Calculations on AlB2-type MgB₂ (#191) with DFT-PBEsol yield an electronic DOS in a window of about ±0.4 eV centered on the Fermi energy of 0.228 states/eV per atom, an isotropically averaged Drude plasma energy of 7.112 eV, an ωp (basal plane) of 7.242 eV, a Drude ħω_p (c-axis component) of 6.845 eV, a ρ × λ (directional average) of 8.988 10⁻¹⁶ Ω m² and a bulk resistivity × MFP, basal plane of 8.389 10⁻¹⁶ Ω m². As measured, MgB2 (P6/mmm) has a plasma energy of 6.3 eV (in the basal plane, 295 K, ellipsometry and reflectivity) and a plasma energy of 6.3 eV (roughly, along c, from the spectral weight below 1.7 eV, at room temperature, by ellipsometry and reflectivity, on a single crystal).
Calculations on inverse perovskite Sc₃InN with DFT (LDA) yield an electronic DOS in a window of about ±0.4 eV centered on the Fermi energy of 0.468 states/eV per atom.